## ZnO2 in Pnnm
HSE06 hybrid DFT results
computed electronic band gap: 3.72 eV
experiment: ZnO2 (Pa-3): band gap 4.6 eV (nanostructure, optical absorption)

## RbLi3(O2)2 in #12
HSE06 hybrid DFT results
computed electronic band gap: 3.89 eV

## CsSrSb in P4/nmm
r2SCAN+rVV10 results
computed electronic band gap: 1.77 eV

## KCuSe in #194
HSE06 hybrid DFT results
computed electronic band gap: 1.35 eV

## LiGdCu8Cd2Sn4Se4S12 in #6
HSE06 hybrid DFT results
computed electronic band gap: 1.13 eV

## YGaTe in P-3m1
r2SCAN meta-GGA results
computed electronic band gap: 0.00 eV

## Hf5NbC6 in #151
r2SCAN meta-GGA results
computed electronic band gap: 0.00 eV

## Tl2TiO5 in #15
HSE06 hybrid DFT results
computed electronic band gap: 2.32 eV

## In2GaN3 in #36
r2SCAN meta-GGA results
computed electronic band gap: 0.65 eV

## Y2Be2SiO7 in P-421m
HSE06 hybrid DFT results
computed electronic band gap: 7.00 eV

## Li23Zr12N23 in #1
HSE06 hybrid DFT results
computed electronic band gap: 1.44 eV

## Cs2CuV2O8 in #4
r2SCAN+U results
computed electronic band gap: 1.47 eV